Simulation summary

DFT (PBE) run on rutile-type SiO2 finished: GH = 201.7 GPa, aggregate Young's modulus Y (VRH) = 484.4 GPa, second-order elastic constant C11 = 391.6 GPa, second-order elastic constant C12 = 164.2 GPa, second-order elastic constant C13 = 176.3 GPa [measured: shear modulus = 220 GPa (ultrasonic sound velocities), Young's modulus = 536.16 GPa (stishovite, 298 K, isotropic aggregate average from single-crystal elastic constants), C11 = 453 GPa (stishovite (rutile structure), 298 K), C12 = 211 GPa (stishovite (rutile structure), 298 K), C13 = 203 GPa (stishovite (rutile structure), 298 K)]